Computed values

Within DFT (PBE), YHfCoNi in Pmc21, no. 26 is found to have a mean atomic volume of 17.8 Å³/atom.
Within DFT (PBEsol), LiCuF2 in P4/mmm, no. 123 (remark: doubtful: it relaxed to a cell whose proportions differ from the given one's by over 8%) is found to have a mean atomic volume of 10.3 Å³/atom.
CdHgTe2 in P3m1, no. 156 was studied in revPBE, where its mean atomic volume equals 37.7 Å³/atom.
Within DFT-LDA, TaNbMo2 in P2/m, no. 10 is found to have a mean atomic volume of 15.9 Å³/atom.
PbSiGe2 in P3m1, no. 156 was studied in DFT (PBEsol), where its mean atomic volume equals 26.0 Å³/atom.
alpha-cristobalite SiO2 (-1% biaxial strain in the (100) plane) was studied in non-SCC DFTB (tight binding), where its mean atomic volume equals 13.2 Å³/atom. Experiment gives unstrained SiO2 (P41212) a volume of 14.35 Å³/atom (diffraction).
Within rev-vdW-DF2, WMoS3Se in P3m1, no. 156 (at 1 GPa) is found to have a mean atomic volume of 18.2 Å³/atom.
Within DFT (PBEsol), CdZnNb2O7 in C2, no. 5 is found to have a mean atomic volume of 14.3 Å³/atom.
Within DFT (PBE), SnPbSeTe in P4/mmm, no. 123 (-1.5% uniaxial strain along [001]) is found to have a mean atomic volume of 31.5 Å³/atom.
Within r2SCAN meta-GGA, AuSn2Sb2 in Aea2, no. 41 (+1% biaxial strain in the (001) plane) (remark: doubtful: it relaxed to a cell whose proportions differ from the given one's by over 8%) is found to have a mean atomic volume of 27.6 Å³/atom.
Within r2SCAN+D3(BJ), PtS2 in P63/mmc, no. 194 is found to have a mean atomic volume of 18.2 Å³/atom. When PtS2 (P-3m1) is measured, the volume is 18.26 Å³/atom (diffraction).
Within r2SCAN+D3(BJ), Sn3S4Se2 in Cm, no. 8 (-0.75% biaxial strain in the (001) plane) is found to have a mean atomic volume of 23.8 Å³/atom.
Within GFN1-xTB (tight binding), bromargyrite (AgBr) (at 6 GPa) is found to have a mean atomic volume of 23.0 Å³/atom. Experiment gives AgBr (Fm-3m) at ambient pressure a volume of 24.04 Å³/atom (diffraction).
dhcp Al in P63/mmc, no. 194 (at 3 GPa) was studied in MEAM (force field), where its mean atomic volume equals 16.0 Å³/atom. Experimentally, Al (Fm-3m) at ambient pressure has a volume of 16.41 Å³/atom (diffraction).
Ga2Al3P3As2 in R3m (+0.75% biaxial strain in the (0001) plane) was studied in GFN1-xTB (tight binding), where its mean atomic volume equals 22.3 Å³/atom.
ZrPtS4 in P2/m, no. 10 was studied in SevenNet-l3i5+D3(BJ) (machine-learned potential), where its mean atomic volume equals 19.4 Å³/atom.